First-principles data

formula & symmetry & case & theory & cell volume per atom [Å³/atom] & experiment \\
\hline
SnAgAu$_{2}$ & P$\bar{6}$m2, #187 & +1.6% biaxial strain in the (0001) plane & DFT-PBEsol & 21.5 & - \\
TiMn2 & P63/mmc & +2.4% biaxial strain in the (0001) plane & DFT-r2SCAN & 16.1 & unstrained TiMn2 (P63/mmc): volume 13.27 Å³/atom (diffraction) \\
aluminum trichloride & C2/m & - & PET-OMAD-S+D3(BJ) (machine-learned potential) & 21.1 & volume 22.09 Å³/atom (diffraction) \\
ordered Zr$_{0.25}$Ti$_{0.75}$Si & Cc, #9 & +0.75% biaxial strain in the (001) plane & PET-MAD-S 1.6 (machine-learned potential) & 15.8 & - \\
ZrTaNbN3 & Imm2 & +1.2% biaxial strain in the (001) plane & DFT-r2SCAN & 11.3 & - \\
Ni$_{3}$Mn & P$\bar{6}$m2, #187 & - & MEAM (force field) & 11.3 & Ni3Mn (Pm-3m): volume 11.60 Å³/atom (diffraction) \\
Ga5Al3Se8 & P3m1 & -2% biaxial strain in the (0001) plane & PET-OMat-S+D3(BJ) (machine-learned potential) & 23.7 & - \\
ordered In$_{0.75}$Ga$_{0.25}$Se & P3m1, #156 & -3% biaxial strain in the (0001) plane & PBE+D3(BJ) & 27.0 & - \\